First-principles data

Ir4Rh5Ni (P4/mmm), (110) surface, 3.8 Å film by PBEsol -> magnetic moment 0.06 μB per atom
PuSb2 (Cmce), (110) surface, 4.3 Å film by PBEsol -> magnetic moment 1.67 μB per atom
Fe<sub>2</sub>Sb<sub>3</sub> (R-3c) by AM05 -> magnetic moment 0.16 μB per atom
Zr<sub>2</sub>VC (11-20) (P6<sub>3</sub>/mmc), 6.4-Å-thick slab by r2SCAN+D3(BJ)-ATM (remark: doubtful) -> magnetic moment 0.26 μB per atom
MnFe<sub>2</sub>Ni<sub>3</sub> (Amm2) by HISS -> magnetic moment 1.96 μB per atom
Sr<sub>2</sub>Cu<sub>2</sub>CoO<sub>2</sub>Se<sub>2</sub> (I4/mmm) by HSE06 -> magnetic moment 0.33 μB per atom
MnFe<sub>3</sub>B<sub>4</sub> (Pc) by r2SCAN -> magnetic moment 0.88 μB per atom
Co<sub>2</sub>Pt<sub>4</sub>CuAl (0 1 0) (Cm), 4.1-Å-thick slab by r2SCAN -> magnetic moment 0.67 μB per atom
Cs<sub>4</sub>RuO<sub>4</sub> (I4/m) by WC (remark: not the ground state) -> magnetic moment 0.22 μB per atom
NiGeO3 (R-3), (0001) surface, 18.2 Å film by HSE06 -> magnetic moment 0.40 μB per atom
Mn<sub>2</sub>Rh<sub>3</sub>Si (Cmmm) by HSE06 -> magnetic moment 1.59 μB per atom
Mn2FeAl3 (P4/mmm), (101) surface, 10.8 Å film by PBEsol -> magnetic moment 0.91 μB per atom
Co<sub>3</sub>Ga (1 0 0) (I4/mmm), 5.4-Å-thick slab by r2SCAN+rVV10 -> magnetic moment 1.32 μB per atom
CoPdNi<sub>4</sub> (11-20) (P3m1), 6.3-Å-thick slab by HSEsol (remark: doubtful: the run may have ended in a false, metastable or unconverged electronic or spin state) -> magnetic moment 0.97 μB per atom
Mn<sub>3</sub>Ga<sub>2</sub>Al<sub>2</sub>, (100)-oriented slab, ~8 Å thick, indexed on the ordered crystal's axes, outermost Al replaced by Sn by HSE06 -> magnetic moment 1.41 μB per atom
DyAgSb<sub>2</sub> (P4/nmm) by TASK -> magnetic moment 1.21 μB per atom; vs experimental value: saturation moment per atom 2.525 μB (in a saturating field, in the basal plane, 2 K, magnetisation)
PdNiCu<sub>2</sub> (11-20) (R-3m), 3.9-Å-thick slab by PBEsol+SOC -> magnetic moment 0.14 μB per atom
B35 iron monogermanide (10-11), 10.6-Å-thick slab by LDA -> magnetic moment 0.63 μB per atom
Mn<sub>6</sub>Co<sub>5</sub>Ga (0 1 0) (Cmmm), 12.0-Å-thick slab by HSE06 -> magnetic moment 2.60 μB per atom
Co<sub>2</sub>Pt<sub>3</sub>Ni<sub>4</sub> (1 0 0) (C2/m), 10.4-Å-thick slab by HSE06 -> magnetic moment 1.01 μB per atom
MnPdTe<sub>4</sub> (P2/m) by WC -> magnetic moment 0.45 μB per atom
MnFePtNi<sub>3</sub> (1 1 0) (P4mm), 7.4-Å-thick slab by HSE06 -> magnetic moment 1.71 μB per atom
Cr5Fe3 (Cmmm), (010) surface, 7.9 Å film by EV93 (remark: doubtful: the cells may be in different spin or electronic states, so their differences needn't come from the stated change) -> magnetic moment 0.78 μB per atom
Sr<sub>2</sub>CoPtO<sub>6</sub>, (100)-oriented slab, slab thickness of about 8 Å by r2SCAN -> magnetic moment 0.44 μB per atom